When fcc Ir (space group Fm-3m) is calculated with DFT-PBE, the mean atomic volume is 14.5 Å³/atom. In the lab, it shows a volume of 14.15 Å³/atom (diffraction).

We ran DFT-PBEsol on orthorhombic niobium vanadium titanium silicide NbVTi₂Si₄ (space group Pmmm) and found that its DOS near E_F (about ±0.2 eV) is 0.574 states/eV per atom.

When hexagonal vanadium nitride VN (space group P-62m) is calculated with DFT-PBE, the DOS near E_F (about ±0.2 eV) is 0.276 states/eV per atom.

We ran DFT (LDA) on Ag2AuSn (space group Fm-3m) and found that its DOS near E_F (about ±0.2 eV) is 0.294 states/eV per atom and its average Fermi velocity is 10.79 10⁵ m/s.

We ran DFT-PBE on rhombohedral intermetallic FePd (space group R-3m) (spins alternating (10-11) planes) and found that its DOS near E_F (about ±0.4 eV) is 1.134 states/eV per atom and its highest spin magnetic moment among all atomic sites is 2.794 Bohr magnetons. In experiments on FePd (P4/mmm), the ordered moment is 2.9 μB (for Fe, neutron diffraction).

When tetragonal yttrium tantalum oxide YTaO₄ (space group I4₁md) is calculated with SevenNet-0 (machine-learned potential), the elastic stiffness coefficient c44 is 67.55 GPa, the Poisson's ratio (Hill) is 0.340, the v_L (polycrystal) is 6.086 km/s, the speed of sound (shear waves, polycrystal) is 3.000 km/s and the Debye temperature from elastic wave velocities is 420.4 K.

We ran DFT-PBE on MoWO6 (space group P4mm) (-2.4% uniaxial strain along [110]) and found that its a is 5.258 Å, its c lattice constant is 4.164 Å, its ρ is 5.422 g/cm^3, its shortest bond length from O to its first coordination sphere is 1.708 Å and its mean lateral strain ε_lat is 1.031 %.

We ran PET-MAD-S 1.6+D3(BJ) (machine-learned potential) on orthorhombic O2 Si1 (space group Ima2) (-2.4% biaxial strain in the (001) plane) and found that its energy relative to the unstrained structure is 7.357 meV per atom and its avg. in-plane stress (+ = tension) is -2.761 GPa.

We ran r2SCAN+rVV10 on trigonal C5 Ge1 Pb6 (space group P3m1) (remark: doubtful: it includes the strain energy of another functional's geometry) and found that its ΔH_f is 1.30 eV atom⁻¹.

When elpasolite Rb2NaYF6 (space group Fm-3m) is calculated with GW (G0W0 from PBE), the calculated minimum direct band gap is 9.959 eV.

We ran PET-OMat-S (machine-learned potential) on rhombohedral intermetallic TaRu₃ (space group R-3m) and found that its E − E(Pm-3m) is -1.41 meV per atom.

We ran DFT-PBEsol on tetragonal intermetallic W₂CoNi (space group P4/mmm) (on the lattice of Fe2CoNi) and found that its DOS near E_F (about ±0.2 eV) is 1.167 states/eV per atom.